Simulation summary

Meep, on r²SCAN+rVV10 with the gap of HSE06 gives chalcopyrite lithium aluminum telluride a wire grid polarizer contrast ratio at 193 nm of 24.9 dB and a wire-grid transmittance T at λ = 193 nm of 30 %. r2SCAN predicts that AlBe2F7 (P312, no. 149) has a net spin moment of 0.00 μ_B/atom. r²SCAN+rVV10 gives K5OCl (C2/c) a bulk modulus B_0 of 12 GPa. r²SCAN+rVV10 predicts that MgLiKSiS4(301) (I-4, no. 82) has a specific surface energy of 0.60 J m-2. r²SCAN+rVV10 predicts that Zn2Ge3Te5 (R3m, no. 160) has a net spin moment of 0.00 μ_B/atom. r2SCAN gives C54 titanium disilicide a modulus of rigidity of 123 GPa and a Young modulus of 290 GPa. Measurements on it find a shear modulus of 116.9 GPa (single crystal, Hill average of Nakamura's measured elastic constants) and a Young's modulus of 255.6 GPa (orthorhombic). Meep, on r²SCAN with the gap of HSE06 gives W7Sc8Gd8TeO48 (P1, no. 1) (gap: HSE06, wavelength: 193, period: 100, width: 28, height: 150) a wire grid polarizer contrast ratio at 193 nm of 43.5 dB and a wire-grid transmittance T at λ = 193 nm of 33 %. r²SCAN+rVV10 predicts that InHg2Ag2AsSe6(010) (Cm, no. 8) has a specific surface energy of 0.25 J m-2.